Sr3InO (space group Pm-3m), -2% biaxial strain in the (001) plane
functional: SevenNet-l3i5 (machine-learned potential)
E_strain: 5.106 meV/atom
avg. in-plane stress (+ = tension): -1.469 GPa

ordered Mg0.2Hg0.8Se (space group I-4)
functional: HSE06 hybrid DFT
heat of formation: -0.53 eV/atom

NaCl-type ZrP
functional: PET-OMAD-S (machine-learned potential)
speed of sound (longitudinal, polycrystalline): 6.197 km s⁻¹
isotropic aggregate VS: 3.234 km s⁻¹
Debye temperature (elastic): 411.6 K

CdIn2SnO6 (space group R3)
functional: DFT-LDA
hole effective mass mh* harmonically averaged over directions: 1.884 m0

InAl2PBi2 (space group P3m1), fixed InAl2PSb2 cell
functional: r²SCAN+D4
theoretical energy band gap: 0.00 eV

GaAl2AsN2 (space group P3m1)
functional: rSCAN
DOS near EF (about ±0.4 eV): 0.115 states/eV per atom

Rb2HgO2 (space group I4/mmm)
functional: DFT (PBEsol)
average volume per atom: 24.1 Å³ per atom
measured: volume = 24.39 Å³/atom (diffraction)

ordered Cd0.25Zn0.75Te (space group P-43m)
functional: DFT (PBEsol)
average volume per atom: 29.4 Å³ per atom

half-Heusler ScRhTe
functional: DFT (PBEsol)
Voigt–Reuss–Hill shear modulus: 52.55 GPa
E_Hill: 138.3 GPa
C11: 191.1 GPa
C12: 91.88 GPa
C44: 54.62 GPa

ordered Cd0.75Hg0.25S0.5Te0.5 (space group P3m1), at a pressure of 6 GPa
functional: Stillinger-Weber (force field)
average volume per atom: 26.2 Å³ per atom

PtSbTe (space group Pmn21)
functional: HSE06 hybrid DFT
DOS near EF (about ±0.2 eV): 0.433 states/eV per atom

H (space group Pa-3), at a pressure of 4 GPa
functional: HSE06+D3
remark: doubtful: two programs disagree under rVV10
unit-cell parameter a: 3.702 Å
(V − V0)/V0: -40.24 %